First-principles data

Q: What does r2SCAN meta-GGA give for Y3GeTe2 in C2/m, no. 12?
A: The unit cell dimension a is 7.437 Å, the lattice parameter b is 12.86 Å, the lattice parameter c is 7.513 Å, the mass density is 5.820 g/cm^3, the mean nearest-neighbor separation is 2.947 Å and the conventional-cell β is 109.3 deg.

Task: estimate the r2SCAN meta-GGA result for a F-for-O substitution (F(O)) (site 2 of 4) in IrTi2WO8 in Cmm2, no. 35 (6.25% F doping).
Answer: unit cell dimension a 6.715 Å, lattice parameter b 6.671 Å, lattice parameter c 5.813 Å, average nearest-neighbor distance at the 3-coordinate dopant site 2.150 Å and relative change in mean atomic volume 1.038 %

Q: What does r2SCAN meta-GGA give for Lu substituting for Y in 2H-YCuO2 in P63/mmc (1 in 8)?
A: The unit cell dimension a is 3.520 Å, the lattice parameter c is 11.34 Å, the average nearest-neighbor distance at the 6-coordinate dopant site is 2.244 Å and the relative change in mean atomic volume is -0.689 %.

Task: estimate the r2SCAN meta-GGA result for a Lu-for-Y substitution (Lu(Y)) in hexagonal Y3Ge5 in P-62c, no. 190 (substituted fraction x = 1/12).
Answer: unit cell dimension a 6.894 Å, lattice parameter c 8.312 Å, average nearest-neighbor distance at the 10-coordinate dopant site 3.086 Å and relative change in mean atomic volume -0.499 %

Q: What does HSE06 hybrid DFT give for a Cd-for-Bi substitution (Cd(Bi)) (site 3 of 4) in Ta2Bi4O11 in P-1, no. 2 (substituted fraction x = 1/8)?
A: The unit cell dimension a is 6.574 Å, the lattice parameter b is 7.630 Å, the lattice parameter c is 9.806 Å, the average nearest-neighbor distance at the 7-coordinate dopant site is 2.417 Å and the relative change in mean atomic volume is -3.170 %.

Q: What does r2SCAN meta-GGA give for a Bi-for-Te substitution (Bi(Te)) (site 1 of 2) in Ca5SrTe6 in C2/m, no. 12 (substituted fraction x = 1/18)?
A: The unit cell dimension a is 7.901 Å, the lattice parameter b is 13.63 Å, the lattice parameter c is 7.898 Å, the average nearest-neighbor distance at the 6-coordinate dopant site is 3.234 Å and the relative change in mean atomic volume is 0.266 %.

Q: What does r2SCAN meta-GGA give for a B-for-C substitution (B(C)) (site 3 of 5) in Si6C5Ge in Pm, no. 6 (substituted fraction x = 1/10)?
A: The unit cell dimension a is 5.672 Å, the lattice parameter b is 3.150 Å, the lattice parameter c is 8.009 Å, the average nearest-neighbor distance at the 4-coordinate dopant site is 1.948 Å and the relative change in mean atomic volume is 1.601 %.

Q: What does r2SCAN meta-GGA give for Cu substituting for Au (site 1 of 3) in La2Au4Ga3Si in C222 (1 in 12)?
A: The unit cell dimension a is 6.295 Å, the lattice parameter b is 6.300 Å, the lattice parameter c is 10.28 Å, the average nearest-neighbor distance at the 4-coordinate dopant site is 2.505 Å and the relative change in mean atomic volume is -0.940 %.

Task: estimate the r2SCAN meta-GGA result for Ga2BP3 in P3m1, no. 156.
Answer: unit cell dimension a 3.648 Å and lattice parameter c 18.07 Å

Task: estimate the r2SCAN meta-GGA result for a Fe-for-Ni substitution (Fe(Ni)) in Al2NiIr2MnTi2 in P-4m2, no. 115 (substituted fraction x = 1/4).
Answer: unit cell dimension a 4.212 Å, lattice parameter c 6.012 Å, average nearest-neighbor distance at the 8-coordinate dopant site 2.592 Å and relative change in mean atomic volume -0.267 %

Task: estimate the r2SCAN meta-GGA result for In on a lattice site (In(Te)) in Te in Pm-3m, no. 221 (substituted fraction x = 1/64).
Answer: unit cell dimension a 3.188 Å and relative change in mean atomic volume -0.248 %

Q: What does r2SCAN meta-GGA give for Au2Sr4N in I4/mmm, no. 139?
A: The unit cell dimension a is 5.107 Å, the lattice parameter c is 15.82 Å, the mass density is 6.103 g/cm^3, the mean nearest-neighbor separation is 2.751 Å and the shortest interatomic distance is 2.553 Å.

Q: What does DFT (PBEsol) give for NiPdLa4 in P4/mcc, no. 124?
A: The unit cell dimension a is 7.064 Å, the lattice parameter c is 6.374 Å, the mass density is 7.525 g/cm^3, the mean nearest-neighbor separation is 3.006 Å and the shortest interatomic distance is 2.988 Å.

Task: estimate the r2SCAN meta-GGA result for Ga substituting for Al (8-fold site) in Y3Ru2Al9 in Immm (1 in 18).
Answer: unit cell dimension a 4.310 Å, lattice parameter b 9.539 Å, lattice parameter c 12.41 Å, average nearest-neighbor distance at the 8-coordinate dopant site 2.652 Å and relative change in mean atomic volume -0.099 %

Q: What does r2SCAN meta-GGA give for a Cd-for-Mg substitution (Cd(Mg)) in Rh2MoMg in P4/mmm, no. 123 (substituted fraction x = 1/8)?
A: The unit cell dimension a is 2.857 Å, the lattice parameter c is 7.252 Å, the average nearest-neighbor distance at the 12-coordinate dopant site is 2.791 Å and the relative change in mean atomic volume is 0.837 %.

Task: estimate the r2SCAN+rVV10 result for Sn3F8 in P21/c, no. 14.
Answer: unit cell dimension a 5.045 Å, lattice parameter b 5.278 Å and lattice parameter c 13.37 Å
As measured, it has a = 5.215, b = 5.321 Å (single crystal, single-crystal X-ray diffraction, on the paper's own axes).

Q: What does r2SCAN+D3(BJ) give for AgBrCl in P21/m?
A: The unit cell dimension a is 6.733 Å, the lattice parameter b is 3.653 Å, the lattice parameter c is 6.954 Å, the mass density is 4.805 g/cm^3, the mean nearest-neighbor separation is 2.514 Å and the conventional-cell β is 115.6 deg.

Task: estimate the r2SCAN meta-GGA result for an In-for-Ta substitution (In(Ta)) in CuAl2-type NiTa2 (substituted fraction x = 1/16).
Answer: unit cell dimension a 6.190 Å, lattice parameter c 4.864 Å, average nearest-neighbor distance at the 15-coordinate dopant site 3.016 Å and relative change in mean atomic volume 0.485 %

Task: estimate the HSE06 hybrid DFT result for a Re-for-Sr substitution (Re(Sr)) in SnSr2O4 in P42/ncm, no. 138 (substituted fraction x = 1/8).
Answer: unit cell dimension a 5.784 Å, lattice parameter c 12.49 Å and relative change in mean atomic volume 0.402 %

Q: What does r2SCAN meta-GGA give for a Cu-for-Co substitution (Cu(Co)) in Heusler AlCo2Nb in Fm-3m, no. 225 (6.25% Cu doping)?
A: The unit cell dimension a is 5.951 Å, the average nearest-neighbor distance at the 8-coordinate dopant site is 2.604 Å and the relative change in mean atomic volume is 0.782 %.

Task: estimate the HSE06+D3 result for GaIn2TeSe2 in Cm, no. 8.
Answer: unit cell dimension a 21.05 Å, lattice parameter b 4.046 Å, lattice parameter c 9.069 Å, mass density 5.210 g/cm^3, mean nearest-neighbor separation 2.623 Å and conventional-cell β 105.1 deg

Task: estimate the DFT (PBEsol) result for Ag2Te2Se in C2/m, no. 12.
Answer: unit cell dimension a 7.182 Å, lattice parameter b 4.087 Å, lattice parameter c 8.926 Å, mass density 7.244 g/cm^3, mean nearest-neighbor separation 2.754 Å and conventional-cell β 105.8 deg

Task: estimate the r2SCAN meta-GGA result for a Hf-for-Ca substitution (Hf(Ca)) in InZnCaBa in F-43m, no. 216 (substituted fraction x = 1/8).
Answer: unit cell dimension a 7.954 Å, average nearest-neighbor distance at the 8-coordinate dopant site 3.012 Å and relative change in mean atomic volume -1.082 %

Task: estimate the HSE06 hybrid DFT result for CoLiRb2Cl6 in P-3m1, no. 164.
Answer: unit cell dimension a 7.017 Å, lattice parameter c 6.041 Å, mass density 2.898 g/cm^3, mean nearest-neighbor separation 2.524 Å and shortest interatomic distance 2.264 Å